Calculated properties

TiRuSi in Pnma was studied in PET-OMat-S (machine-learned potential), where its formation energy equals -0.81 eV/atom.

KAuC₂N₂ in R3̄m was studied in PBEsol, where its mean electron effective mass equals 0.66 m_e.

C2H6N4O2 in P21/c was studied in rVV10, where its volume equals 8.3 Å³/atom. In experiments on C2H6N4O2 (P21/c), the volume is 8.57 Å³/atom (296 K, diffraction).

Y6Ru4ZnCd in P4/mmm (-0.75% uniaxial strain along [001]) was studied in PBEsol (remark: doubtful), where its energy relative to the unstrained cell equals 0.245 meV/atom.

Within HSE06, YIn₃AlN₅ in Imm2 (on the lattice of ScIn3AlN5) is found to have a mean distance to the nearest neighbour of 2.069 Å and a mean distance from the Y site to its 4 nearest neighbours of 2.193 Å.

Within HSE06+D3(BJ), rhombohedral phosphorus (+1% uniaxial strain along [1-100], other dimensions held) is found to have a computed band gap of 0.00 eV. As measured, unstrained P (black phosphorus) has a band gap of 0.3 eV (layered).

KBa₂O₆I in R3̄ was studied in rSCAN (remark: doubtful: it includes the strain energy of another functional's geometry), where its formation energy equals -1.81 eV/atom.

Cu₃IrIn₈ in Pm3̄m (at 4.5 GPa) was studied in r2SCAN, where its lattice constant a equals 6.210 Å, its density equals 9.024 g/cm³, its mean distance to the nearest neighbour equals 2.686 Å, its shortest distance from Cu to its first shell of neighbours equals 2.684 Å, its longest distance from Cu to its first shell of neighbours equals 2.684 Å and its change in volume equals -4.897 %.